First-principles data

Ti₄Zr₄Bi₃Sb in Amm2, #38; GGA-PBEsol; cell volume per atom: 21 Å3/atom
KNa₂Sb in Fm3̄m, #225; HSE; cell volume per atom: 29 Å3/atom
Y2Ir2In in Immm; SCAN+rVV10; cell volume per atom: 21 Å3/atom
AlB₂N₃ in P3m1, #156; GGA-PBEsol; cell volume per atom: 7 Å3/atom
CoSbS in P2₁3, #198; PET-MAD-S 1.6 (machine-learned potential); cell volume per atom: 17 Å3/atom; vs lab value: CoSbS (Pmn21): volume 17.15 Å³/atom (diffraction)
GaBNAs in P-6m2, +1% biaxial strain in the (0001) plane; r2SCAN+rVV10; cell volume per atom: 16 Å3/atom
MgAu₂SnSSe₃ in Cm, #8; r2SCAN+SOC; cell volume per atom: 26 Å3/atom
Cd₂GeSiP₄ in I4̄, #82; r²SCAN; cell volume per atom: 22 Å3/atom
VNiSi in C2/m, #12; HSE03; cell volume per atom: 12 Å3/atom
B19 MoIr in Pmma, #51; r2SCAN+SOC; cell volume per atom: 15 Å3/atom; vs lab value: volume 14.64 Å³/atom (diffraction)
In₃Ga₂P₄Sb in R3m, #160, +0.8% biaxial strain in the (0001) plane; GFN1-xTB (tight binding); cell volume per atom: 26 Å3/atom
WPt3 in P63/mmc; r²SCAN; cell volume per atom: 15 Å3/atom
Ni₂AuGa in P4/mmm, #123, -2.4% biaxial strain in the (001) plane; HSE; cell volume per atom: 13 Å3/atom
CdN₆ in C2, #5, +2.4% uniaxial strain along [100]; LDA; cell volume per atom: 13 Å3/atom
Ti2VGe2Si4 in C222; GGA-PBEsol; cell volume per atom: 14 Å3/atom
IrGe in P2₁3, #198; PET-MAD-S 1.6 (machine-learned potential); cell volume per atom: 15 Å3/atom; vs lab value: IrGe (Pnma): volume 15.37 Å³/atom (diffraction)